{"formula": "strontium aluminum silicide SrAl2Si2", "sg": "P-3m1", "case": "external pressure of 6 GPa", "xc": "r2SCAN", "near-Fermi-level density of states (DOS, window half-width ≈ 0.2 eV) [states/eV per atom]": 0.102, "melting temperature [K]": 1286, "experimental value": "SrAl2Si2 (P-3m1) at ambient pressure: melting point = 1293 K (thermal analysis)"}
{"formula": "potassium nickel arsenide K2NiAs2", "sg": "Cmcm", "case": "+2.4% (100) biaxial strain", "xc": "LDA", "theoretical smallest direct gap [eV]": 0.243}
{"formula": "cadmium zinc chloride Cd2ZnCl6", "case": "two-dimensional crystal, +2.4% in-plane biaxial strain", "xc": "HSE06", "theoretical smallest direct gap [eV]": 5.754}
{"formula": "ordered Zn0.5Cd0.5Ni2O4", "sg": "F-43m", "case": "lattice fixed to that of ZnCdRh4O8", "xc": "PBEsol", "near-Fermi-level density of states (DOS, window half-width ≈ 0.4 eV) [states/eV per atom]": 0.539, "DOS spin polarization near E_F [%]": 72.54, "largest on-site spin moment [μB]": 0.754}
{"formula": "tin chloride SnCl5", "case": "two-dimensional crystal", "xc": "optB86b-vdW", "near-Fermi-level density of states (DOS, window half-width ≈ 0.2 eV) [states/eV per atom]": 0.758}
{"formula": "gold scandium oxide AuScO2", "sg": "R-3m", "xc": "PET-OMAD-S (machine-learned potential)", "cell volume per atom [Å³/atom]": 13.5}
{"formula": "GaBP2", "sg": "R3m", "xc": "PET-OMat-S+D3(BJ) (machine-learned potential)", "lowest q = 0 optical phonon frequency ν_opt (minus sign if imaginary) [1/cm]": 120.7}
{"formula": "Mn-Ni-Zn-Al compound Mn2NiZnAl4", "sg": "Pmmm", "xc": "LDA", "net spin moment [Bohr magnetons per atom]": 0.60}
{"formula": "VSn2S5Se", "sg": "P3m1", "case": "-2.4% axial strain in the [1-100] direction", "xc": "HSEsol", "net spin moment [Bohr magnetons per atom]": 0.12}
{"formula": "potassium molybdenum fluoride K3MoF6", "sg": "Fm-3m", "case": "external pressure of 5 GPa", "xc": "PBE", "net spin moment [Bohr magnetons per atom]": 0.30}
{"formula": "silver cobalt vanadium oxide Ag2CoV2O7", "sg": "P-421m", "xc": "PBE+U", "net spin moment [Bohr magnetons per atom]": 0.25}
{"formula": "CsAlHf2S5O", "sg": "Amm2", "xc": "SevenNet-l3i5 (machine-learned potential)", "bulk modulus [GPa]": 61}